crystal; space group; case; functional; remark; result; experimental value
RbAu3Se2; P-3m1, trigonal; -; MACE-MPA-0 (machine-learned potential); -; E_form -0.45 eV atom⁻¹; -
Ag4GeSiSb4; Amm2; -; GGA-PBEsol; -; E_form 0.26 eV atom⁻¹; -
beta-trigermanium tetranitride; -; +1% biaxial strain in the (0001) plane; GGA-PBEsol; -; static dielectric constant 10.2; Ge3N4 (phase not stated): static permittivity = 6.5 (film)
ordered Hf0.5Ti0.5O2; P2/c, monoclinic; -; r²SCAN; -; calculated E_g^dir 3.771 eV; -
IrAu3N; Pm-3m, cubic; -; GGA-PBE; -; E_form 1.06 eV atom⁻¹; -
Tl3AsSe2S; Cm, monoclinic; at 2 GPa; GGA-PBEsol; -; cell volume per atom 25.4 Å^3/atom; -
ordered Zr0.25Ti0.75Si0.75Ge0.25; Pm, monoclinic; -; r²SCAN; -; cell volume per atom 15.8 Å^3/atom; -
CuPt-ordered Ga2PAs; R3m; +0.8% uniaxial strain along [0001]; GGA-PBE; -; calculated band gap E_g 0.66 eV; unstrained Ga2PAs (alloy, F-43m): band gap = 2.0 eV (300 K)
Ta2Nb2C2TeS; Pmm2; +3% uniaxial strain along [010], other dimensions held; GGA-PBE; -; "density of states N(E) averaged over approximately E_F ± 0.2 eV 0.338 states/eV per atom; E(ε) − E(0) 13.51 meV per atom; stress along the uniaxial loading direction (positive for tension) 9.998 GPa"; -
Cs2PbSnI6; P4/m; -; GGA-PBEsol; -; calculated band gap E_g 0.71 eV; Cs2PbSnI6 (alloy, Pnma): band gap = 1.35 eV (film, optical absorption onset)
platinum(IV) selenide; P-3m1, trigonal; on the lattice of PtS2; GGA-PBE; doubtful; average band velocity magnitude at E_F 5.015 10⁵ m/s; -
VHf2NbO8; Cmm2, orthorhombic; -; PET-OMat-S (machine-learned potential); -; bulk modulus B_0 201 GPa; -
ordered ScIn0.5Ga0.5O3; P-3m1, trigonal; +1.5% uniaxial strain along [11-20]; GGA-PBEsol; -; calculated band gap E_g 1.88 eV; -
TiZr2O6; Immm; -; WC; -; calculated band gap E_g 1.72 eV; -
KCaI3; P4/mbm; -; PW91; -; "arithmetic mean of the Voigt and Reuss shear moduli 7.61 GPa; Hill-averaged Young's modulus 19.77 GPa; elastic constant C11 22.79 GPa; elastic constant C12 14.73 GPa; elastic constant C13 8.92 GPa"; -
NaBiF2I2; P4mm; -; GGA-PBE; -; m_e* 0.32 m₀; -
CsZnAs3O6; R3, rhombohedral; -; LDA; -; m_e* 0.95 m₀; -
stannic selenide; P6_222, hexagonal; -; LDA; doubtful: the gap is so narrow that the bands may be crossed or inverted; calculated band gap E_g 0.02 eV; SnSe2 (phase not stated): band gap = 1.0 eV (single crystal, indirect)
ordered In0.5Ga0.5S; P-6m2, hexagonal; -; PBE+D3; -; m_e* 0.15 m₀; -
diantimony trisulfide; C2/m, monoclinic; +3% biaxial strain in the (001) plane, other dimensions held; PBE+D3(BJ); -; lowest zone-center optical phonon frequency (negative if imaginary) 30.54 cm^-1; -
copper monoxide; P4_2/mnm, tetragonal; -; GGA-PBEsol; -; cell volume per atom 11.7 Å^3/atom; CuO (C2/c): volume = 10.11 Å³/atom (diffraction)
TlScS2; P6_3/mmc, hexagonal; +2% biaxial strain in the (0001) plane; HSE06; -; calculated E_g^dir 2.405 eV; -
TaSbO5; Pm, monoclinic; -; GGA-PBE; -; calculated E_g^dir 1.861 eV; -
Ti12BCSi4; P-62m, hexagonal; -; GGA-PBE; -; cell volume per atom 14.5 Å^3/atom; -
Mn3Ru3In2C2; Pmmm, orthorhombic; -; MACE-MPA-0 (machine-learned potential); not the ground state; bulk modulus B_0 185 GPa; -
ReCr2O6; P4_2/mnm, tetragonal; -; r²SCAN; -; highest spin moment of any atom 2.910 μB; ordered moment = 1.63 μB (for Cr, 2 K, neutron powder diffraction)
B3 aluminium antimonide; -; -; CHGNet 0.3.0+D3(BJ) (machine-learned potential); -; cell volume per atom 28.8 Å^3/atom; volume = 28.86 Å³/atom (diffraction)
ordered Hf0.2Zr0.4Ti0.4N; Immm, orthorhombic; -1% biaxial strain in the (001) plane; GGA-PBEsol; -; "length of lattice vector a 3.089 angstrom; unit cell dimension b 4.381 angstrom; c lattice constant 15.75 angstrom; density 8.206 g/cm³; nearest-neighbor distance averaged over all atoms 2.174 angstrom; d_min(Hf–first shell) 2.181 angstrom"; -
Co2Ni5Al7; P2/m, monoclinic; +2.4% biaxial strain in the (010) plane, other dimensions held; MACE-MPA-0 (machine-learned potential); -; "E(ε) − E(0) 14.80 meV per atom; average in-plane stress (tensile positive) 7.768 GPa"; -
Li2AgAl; Fm-3m, cubic; -; r²SCAN+rVV10; -; cell volume per atom 15.0 Å^3/atom; Li2AgAl (F-43m): volume = 16.00 Å³/atom (diffraction)
ordered Sn0.5Ge0.5; P6_3mc, hexagonal; -; SevenNet-0 (machine-learned potential); -; "arithmetic mean of the Voigt and Reuss shear moduli 11.97 GPa; Hill-averaged Young's modulus 32.71 GPa; elastic constant C11 57.15 GPa; elastic constant C12 32.55 GPa; elastic constant C13 32.90 GPa; elastic constant C33 58.01 GPa"; -
GeSi2O6; C2; +2% uniaxial strain along [001], other dimensions held; HSE06@PBE; -; calculated E_g^dir 6.610 eV; -